Simulation summary

## (110)-oriented zincblende BP surface, thickness t = 11.2 Å
DFT (r2SCAN) results
electron affinity: 5.25 eV

## (001)-oriented monoclinic ruthenium nickel germanide RuNiGe2 surface (P2_1/m), thickness t = 18.9 Å
PET-OMat-S (machine-learned potential) results
surface energy: 1.44 J/m2

## PbSe, (110) film, about 13 Å thick, with Sn for the outermost Pb
HSE06@PBE results
calculated smallest direct gap: 1.336 eV

## BN (P-6m2), Sn substituting for B (site 1 of 2), 1 in 18
DFT-LDA results
net spin moment of the cell: 0.999 μB
largest spin moment on one atom: 0.227 μB

## hexagonal beryllium titanium boride BeTiB (P-6m2), neutral Ti-on-Be antisite defect, simulation box of 24 atoms
DFT (PBE) results
mean outward shift of the defect site's first shell of neighbours: 0.100 Å
largest shift of a host atom: 0.227 Å

## (11-20)-oriented trigonal Cd2Hg2SeTe3 surface (P3m1), thickness t = 9.1 Å
DFT (PBEsol) results
electron affinity: 4.26 eV

## rhombohedral Ge7Si (R3m), neutral Si vacancy, supercell of 32 atoms, under silicon-rich conditions
DFT (PBE) results
remark: doubtful
formation energy: 1.98 eV

## low cristobalite (O2Si), neutral O vacancy, simulation box of 24 atoms
HSE06@PBE results
calculated widest gap near the Fermi level: 6.971 eV
calculated gap between filled and empty levels: 6.971 eV
lab value: undoped O2Si (quartz, P3121): band gap 9.0 eV (approximate)

## (010)-oriented orthorhombic tantalum tungsten molybdenum silicide TaWMo2Si8 surface (Cmm2), thickness t = 7.9 Å
DFT (PBEsol) results
work function: 4.42 eV

## tantalum carbide TaC, film, in (001) orientation,, ≈9 Å thick, Ta → Hf substitution at the outermost Ta sites
DFT (PBE) results
density of states within about 0.2 eV of the Fermi level: 0.251 states/eV per atom

## GeSi2N4 (Imma), S substituting for N (next to 1 Ge and 3 Si), 1 in 16
DFT-LDA results
remark: doubtful: it includes the strain energy of another functional's geometry
substitution energy: 3.78 eV

## (11-20)-oriented hexagonal tantalum niobium nitride TaNbN2 surface (P-6m2), thickness t = 8.9 Å
PET-OMAD-S (machine-learned potential) results
surface energy: 2.92 J/m2

## YNbN2S (P-6m2)
DFT (PBEsol) results
formation energy: -1.50 eV/atom

## (001)-oriented cubic PdSbSe surface (P2_13), thickness t = 6.3 Å
DFT (PBEsol) results
mean distance to the nearest neighbour: 2.564 Å
distance between the film's outermost nuclei: 4.694 Å
shortest distance between two atoms: 2.542 Å

## (100)-oriented tetragonal GeO4Si surface (P-42_1m), thickness t = 6.5 Å
rigid-ion Morse (force field) results
surface energy: 1.90 J/m2

## tetragonal scandium tantalum oxide ScTaO4 (I-4m2), Cl-for-O substitution (next to 1 Sc and 2 Ta), 1-in-20 replacement
DFT (PBE) results
remark: doubtful: it includes the strain energy of another functional's geometry
substitution energy: 3.73 eV

## (11-20)-oriented hexagonal hafnium titanium nitride HfTiN2 surface (P-6m2), thickness t = 4.5 Å
DFT (PBEsol) results
density of states within about 0.2 eV of the Fermi level: 0.671 states/eV per atom

## Janus PtSSe, nanosheet, 3L
DFT-LDA results
calculated band gap: 0.00 eV

## orthorhombic Cd2S3SeZn2 (Fmm2)
DFT (PBEsol) results
density: 4.862 g/cm³
mean distance to the nearest neighbour: 2.397 Å
lattice constant a: 7.933 Å
lattice constant b: 7.987 Å
lattice constant c: 11.45 Å
mean distance from S to its 4 nearest neighbours: 2.430 Å

## rhombohedral C3Hf3NTi (R3m), neutral Hf vacancy (site 1 of 3), 32-atom supercell, referenced to the pure elements
DFT-LDA results
remark: doubtful: it includes the strain energy of another functional's geometry
formation energy: 9.55 eV

## trigonal S2Se2TaW (P3m1), P-for-S substitution (next to 3 Ta), 1-in-8 replacement
PET-OMat-S (machine-learned potential) results
remark: doubtful: it includes the strain energy of another functional's geometry
substitution energy: 1.76 eV

## monoclinic C5GeSi4Sn2 (Cm)
DFT (r2SCAN) results
formation energy: 0.36 eV/atom

## Hf4PtS8Te2, nanosheet
MACE-MPA-0 (machine-learned potential) results
highest zone-centre vibration of the computed cell: 326.5 cm⁻¹

## (010)-oriented orthorhombic titanium oxide TiO2 surface (Pnma), thickness t = 7.5 Å
hybrid DFT (HSE06) results
ionization potential: 8.82 eV
lab value: TiO2 (phase not stated): ionisation energy 7.3 eV

## Sn2GeSi9 (P31m)
HSEsol results
calculated band gap: 0.64 eV

## Al2AsP (P3m1), (11-20) surface, 5.9 Å film
LAK results
electron affinity: 4.32 eV

## hexagonal calcium silver arsenide CaAgAs (P-62m)
AM05 results
volume: 20.7 Å³/atom
lab value: volume 21.32 Å³/atom (diffraction)

## Ta3B4 (Immm), (010) surface, 6.5 Å film
DFT (PBEsol) results
density of states within about 0.2 eV of the Fermi level: 0.513 states/eV per atom

## calcium oxide CaO, (110) surface plane, thickness t = 8.6 Å
PBE+D3(BJ) results
remark: doubtful: it includes the strain energy of another functional's geometry
surface energy: 1.87 J/m2
lab value: CaO (Fm-3m): mean surface energy 1.31 J/m² (298 K, surface enthalpy)

## alpha-Cl3Ti, nanosheet, 1-layer
PBE+D3(BJ) results
work function: 5.20 eV

## monoclinic gallium aluminum oxide GaAlO3 (Cm), neutral O vacancy (next to 3 Al), 30-atom supercell, referenced to the pure elements
DFT (PBE) results
remark: doubtful: it includes the strain energy of another functional's geometry
formation energy: 6.37 eV

## orthorhombic intermetallic Ta3Al5 (Pmmm), neutral Al vacancy (site 1 of 4), simulation box of 32 atoms
DFT (PBEsol) results
density of states within about 0.4 eV of the Fermi level: 0.495 states/eV per atom